Computed values

orthorhombic I [Fmmm], at p = 2 GPa by PBE+D3 → average DOS within approximately ±0.4 eV of the Fermi level 0.514 states/eV per atom
rock-salt VN [Fm-3m] by DFT (LDA) → atomic volume 8.3 Å3/atom [experimental value: volume = 8.82 Å³/atom (293 K, diffraction)]
tetragonal ordered Cs0.6Rb0.4Br0.4I0.6 [I4/mmm], +0.8% uniaxial strain parallel to [001] by DFT (PBEsol) → atomic volume 49.8 Å3/atom
PtGe4 [P4/nbm] by MACE-MPA-0 (machine-learned potential) → enthalpy of formation -0.09 eV atom⁻¹
rhombohedral HgSbS2 [R-3m] by DFT (PBE) → unit cell dimension a 4.020 Å, lattice constant c 20.49 Å, calculated density 6.716 g/cm³, ⟨d_NN⟩ 2.836 Å
MgPbSn [Fmmm], on the lattice of AgPbSn by DFT (PBEsol) → calculated band gap 0.00 eV
Sn2OF2 [C2/m] by rev-vdW-DF2 → electron band mass 0.66 mₑ
CsLi3S2 [P-3m1], -2% biaxial strain in the (0001) plane by DFT (r2SCAN) → electron band mass 0.44 mₑ
tetragonal niobium vanadium carbide NbVC2 [P4/mmm] by DFT (PBEsol) → lowest optical-branch frequency at the BZ center (negative for an imaginary mode) 227.0 cm-1
rhombohedral Li2TaAsO6 [R3] by DFT (r2SCAN) → enthalpy of formation -2.28 eV atom⁻¹
tetragonal CSi2 [I4/mmm] by DFT (LDA) → atomic volume 15.6 Å3/atom
TiNi3 [Pm-3m], on the lattice of TiPt3 by DFT (PBEsol) → ⟨d_NN⟩ 2.756 Å, mean distance d_avg of the 12 nearest atoms from the Ni site 2.756 Å
tetragonal strontium lanthanum niobium oxide Sr2LaNbO6 [I4/m] by revTPSS → enthalpy of formation -2.93 eV atom⁻¹
LiF [Fm-3m], +0.5% uniaxial strain along [001] by DFT (PBE) → lowest optical-branch frequency at the BZ center (negative for an imaginary mode) 264.1 cm-1, one-third of the trace of the high-frequency dielectric tensor 2.049, isotropically averaged refractive index n(λ → ∞) 1.432, optical birefringence (extraordinary minus ordinary) 0.001 [experimental value: unstrained LiF (Fm-3m): refractive index = 1.3943 (single crystal, at 589 nm); unstrained LiF (cubic, Fm-3m): electronic permittivity = 1.9]
monoclinic ordered W0.5Mo0.5Te2 [Pm] by rVV10 → average DOS within approximately ±0.4 eV of the Fermi level 0.332 states/eV per atom
In2NCl, 2D sheet by DFT (PBE) → electron band mass 0.14 mₑ